Crystal  Case  Method  Remark  top zone-centre optical mode [cm^-1]  experiment
NaCl-type TlBr  -  GGA-PBE  without LO-TO splitting  46  TlBr (Pm-3m): zone-centre TO phonon = 43 cm⁻¹ (infrared reflectivity oscillator fit)
hcp Lu  at 8 GPa  r²SCAN  without LO-TO splitting  153  -
rhombohedral Al₄C₃  -  GGA-PBEsol  without LO-TO splitting  861  highest zone-centre phonon = 864.4 cm⁻¹ (powder, Raman)
epsilon-TiH₂  -  GGA-PBEsol  without LO-TO splitting  1375  -